ordered Sc₀.₈In₀.₂N (space group No. 71) | HSE06 hybrid DFT | cell length a 3.202 Å | b lattice parameter 4.522 Å | lattice constant c 15.95 Å | ρ 5.243 g/cm³ | mean distance to the closest neighbouring atom 2.231 Å | average distance d_avg from Sc to the 6 nearest atoms 2.251 Å
B₃As₂Sb (space group No. 156) | GGA-PBEsol | cell length a 3.491 Å | lattice constant c 8.563 Å | ρ 5.585 g/cm³ | mean distance to the closest neighbouring atom 2.091 Å
RbSnSb (space group No. 156) | r2SCAN meta-GGA | cell length a 4.461 Å | lattice constant c 6.814 Å | ρ 4.610 g/cm³ | mean distance to the closest neighbouring atom 3.181 Å
MgHg₆Te₇ (space group No. 160), under uniaxial strain of +0.8% in the [0001] direction | r2SCAN meta-GGA | cell length a 4.634 Å | lattice constant c 79.92 Å | ρ 7.109 g/cm³ | mean distance to the closest neighbouring atom 2.839 Å | minimum distance from Te to its nearest neighbors 2.810 Å | first-shell Te bond distance (max.) 2.868 Å
ordered Cs₀.₅K₀.₅Br (space group No. 166), external pressure of 2 GPa | HSE06 hybrid DFT | cell length a 4.722 Å | lattice constant c 23.68 Å | ρ 3.615 g/cm³ | mean distance to the closest neighbouring atom 3.306 Å | minimum distance from K to its nearest neighbors 3.241 Å | first-shell K bond distance (max.) 3.241 Å
Sr₂MnO₃ (space group No. 71), under uniaxial strain of +1% in the [010] direction | r2SCAN meta-GGA | cell length a 3.567 Å | b lattice parameter 3.933 Å | lattice constant c 12.66 Å | ρ 5.202 g/cm³ | mean distance to the closest neighbouring atom 2.141 Å | minimum distance from O to its nearest neighbors 1.953 Å
discandium carbide (space group No. 164), under biaxial strain of -0.5% in the (0001) plane | r2SCAN meta-GGA | cell length a 3.306 Å | lattice constant c 5.666 Å | ρ 3.156 g/cm³ | mean distance to the closest neighbouring atom 2.273 Å | minimum distance from C to its nearest neighbors 2.273 Å | first-shell C bond distance (max.) 2.273 Å
MgLi₂SiTe₄ (space group No. 121) | r2SCAN meta-GGA | cell length a 6.205 Å | lattice constant c 12.62 Å | ρ 3.941 g/cm³ | mean distance to the closest neighbouring atom 2.617 Å | minimum distance from Li to its nearest neighbors 2.731 Å | first-shell Li bond distance (max.) 2.731 Å
AgAuN₄Te₂ (space group No. 2) | HSE06+D3 | cell length a 4.052 Å | b lattice parameter 6.487 Å | lattice constant c 8.671 Å | ρ 4.548 g/cm³ | mean distance to the closest neighbouring atom 1.848 Å | minimum distance from Te to its nearest neighbors 2.564 Å
Cd4SSe2Te (space group P-4m2) | r2SCAN meta-GGA | cell length a 4.385 Å | lattice constant c 12.24 Å | ρ 5.415 g/cm³ | mean distance to the closest neighbouring atom 2.647 Å
MgZrN₂ (space group No. 166), under biaxial strain of -3% in the (0001) plane | r2SCAN meta-GGA | cell length a 3.116 Å | lattice constant c 15.54 Å | ρ 5.472 g/cm³ | mean distance to the closest neighbouring atom 2.205 Å | minimum distance from Zr to its nearest neighbors 2.193 Å | first-shell Zr bond distance (max.) 2.193 Å
ordered SrRhGe₀.₅Si₀.₅ (space group No. 99) | r2SCAN meta-GGA | cell length a 4.112 Å | lattice constant c 8.880 Å | ρ 5.328 g/cm³ | mean distance to the closest neighbouring atom 2.674 Å
MnFe₇ (space group No. 225) | r2SCAN meta-GGA (remark: doubtful: two programs disagree under PBEsol) | cell length a 7.361 Å | mean distance to the closest neighbouring atom 2.603 Å
Nb₆C₂ON₃ (space group No. 8) | r2SCAN meta-GGA | cell length a 10.56 Å | b lattice parameter 5.858 Å | lattice constant c 5.206 Å | ρ 7.556 g/cm³ | mean distance to the closest neighbouring atom 2.088 Å | lattice parameter β (conventional cell) 119.2 degrees
Y₂ScRh₃Ni₃In₃ (space group No. 44) | r2SCAN meta-GGA | cell length a 4.613 Å | b lattice parameter 13.87 Å | lattice constant c 6.379 Å | ρ 8.558 g/cm³ | mean distance to the closest neighbouring atom 2.738 Å | minimum distance from Rh to its nearest neighbors 2.688 Å
α-Ga2O3 (space group R-3c) | r2SCAN meta-GGA | cell length a 4.985 Å | lattice constant c 13.44 Å | ρ 6.457 g/cm³ | mean distance to the closest neighbouring atom 1.925 Å | minimum distance from Ga to its nearest neighbors 1.925 Å | first-shell Ga bond distance (max.) 2.073 Å; vs measured: a = 4.982, c = 13.439 Å (corundum), density 6.44 g/cm³ (alpha)
Mg4Ag3In (space group P4/mmm) | r2SCAN meta-GGA | cell length a 4.648 Å | lattice constant c 7.052 Å | ρ 5.839 g/cm³ | mean distance to the closest neighbouring atom 2.889 Å
ordered Ba₀.₅Sr₀.₅PtGe₃ (space group No. 38), under uniaxial strain of -1% in the [001] direction | r2SCAN meta-GGA | cell length a 6.448 Å | b lattice parameter 6.491 Å | lattice constant c 10.06 Å | ρ 8.285 g/cm³ | mean distance to the closest neighbouring atom 2.681 Å | minimum distance from Ge to its nearest neighbors 2.497 Å
Al₂SnTe (space group No. 122) | r2SCAN meta-GGA | cell length a 6.223 Å | lattice constant c 12.54 Å | ρ 4.108 g/cm³ | mean distance to the closest neighbouring atom 2.673 Å
ScCoC₂ (space group No. 129) | r2SCAN meta-GGA | cell length a 3.338 Å | lattice constant c 7.175 Å | ρ 5.313 g/cm³ | mean distance to the closest neighbouring atom 1.754 Å; vs measured: a = 3.334, c = 7.292 Å (PbFCl-type or UCoC2-type structure)
YTaAs (space group No. 139), under biaxial strain of +1.5% in the (001) plane | r2SCAN meta-GGA | cell length a 4.052 Å | lattice constant c 15.22 Å | ρ 9.167 g/cm³ | mean distance to the closest neighbouring atom 2.849 Å | minimum distance from Y to its nearest neighbors 2.952 Å | first-shell Y bond distance (max.) 3.038 Å
Ba2IrZnN (space group P4/mmm), +1% uniaxial strain along [110] | r2SCAN meta-GGA | cell length a 5.816 Å | lattice constant c 3.768 Å | ρ 7.119 g/cm³ | mean distance to the closest neighbouring atom 2.610 Å | minimum distance from Ba to its nearest neighbors 2.908 Å | first-shell Ba bond distance (max.) 2.908 Å
strontium zinc oxide (space group No. 62) | HSE06 hybrid DFT | cell length a 5.848 Å | b lattice parameter 3.334 Å | lattice constant c 11.33 Å | ρ 5.562 g/cm³ | mean distance to the closest neighbouring atom 2.115 Å | minimum distance from Zn to its nearest neighbors 1.950 Å; vs measured: a = 5.84, b = 3.35, c = 11.37 Å (diffraction, on the paper's own axes)
Ti₃CuAl₂ (space group No. 10) | r2SCAN meta-GGA | cell length a 4.794 Å | b lattice parameter 2.855 Å | lattice constant c 6.737 Å | ρ 4.704 g/cm³ | mean distance to the closest neighbouring atom 2.686 Å | lattice parameter β (conventional cell) 91.29 degrees